DFT results

- W5Mo2 in I4/mmm, +2.4% biaxial strain in the (001) plane, other dimensions held: PET-MAD-S 1.6 (machine-learned potential) energy relative to the unstrained structure 29.24 meV atom⁻¹, ⟨σ_∥⟩ (tension positive) 11.86 GPa
- C6Hf2Ta3W in #5, uniaxially strained by +1% along [100]: PBE largest C–ligand distance in the first coordination shell 2.289 angstrom, average strain perpendicular to the loading direction -0.239 %
- Au3Ag4In5 in Cm, -1.5% biaxial strain in the (010) plane: r²SCAN lattice parameter along the a axis 9.426 angstrom, length of lattice vector b 5.781 angstrom, lattice parameter c 9.380 angstrom, volumetric mass density 11.05 g/cm³, ⟨d_NN⟩ 2.791 angstrom, d_min(Au–first shell) 2.708 angstrom
- InAgO in F-43m, on the lattice of NaAgO: PBE ⟨d_NN⟩ 2.467 angstrom, ⟨d_NN⟩ (In site, 4-fold coordination) 2.467 angstrom
- HfS4V in #166: PBEsol volumetric mass density 5.647 g/cm³, ⟨d_NN⟩ 2.507 angstrom, lattice parameter along the a axis 4.145 angstrom, lattice parameter c 21.20 angstrom, mean first-shell distance at the S site 2.710 angstrom
- hexagonal zinc sulphide, -1% (0001) biaxial strain: PBE (remark: without LO-TO splitting) maximum zone-center phonon frequency (no LO-TO splitting) 325 1/cm [observed: unstrained ZnS (F-43m): highest zone-centre phonon 278 cm⁻¹ (at 16 K, by Raman scattering)]
- MgCdSSe in P3m1, +3.6% uniaxial strain along [11-20], other dimensions held: PET-OMAD-S (machine-learned potential) energy relative to the unstrained structure 7.326 meV atom⁻¹, uniaxial stress (tension positive) 2.529 GPa
- CuIn2O6Sn in #187: HSE06 maximum atom-resolved spin moment 0.769 μ_B
- ScVCl6 in P-31m: vdW-DF-cx formation energy from the elements -1.93 eV per atom
- BST50 in #6, +0.8% (100) biaxial strain: rigid-ion Morse (force field) (remark: doubtful) energy relative to the unstrained structure 1.110 meV atom⁻¹, ⟨σ_∥⟩ (tension positive) 1.754 GPa
- Al2SbBi in P4mm: LDA average volume per atom 26.4 Å^3/atom
- Mg4ZrTiO8 in C2/m, +1.5% uniaxial strain along [001]: MACE-MPA-0+D3(BJ) (machine-learned potential) average volume per atom 11.4 Å^3/atom
- Nb2O9Pb4 in #164: PBE average volume per atom 16.4 Å^3/atom
- SeTe3W2 in #164, P-3m1 ordering, 20% unlike pairs: optB88-vdW (remark: doubtful: it includes the strain energy of another functional's geometry) energy relative to the P3m1 ordering with 20% unlike pairs 1.058 meV atom⁻¹
- sphalerite zinc selenide: B3PW91 theoretical band-gap energy 2.60 eV [observed: band gap 2.7 eV (zincblende, 298 K)]
- Co3Cu in #12: PBE average volume per atom 11.2 Å^3/atom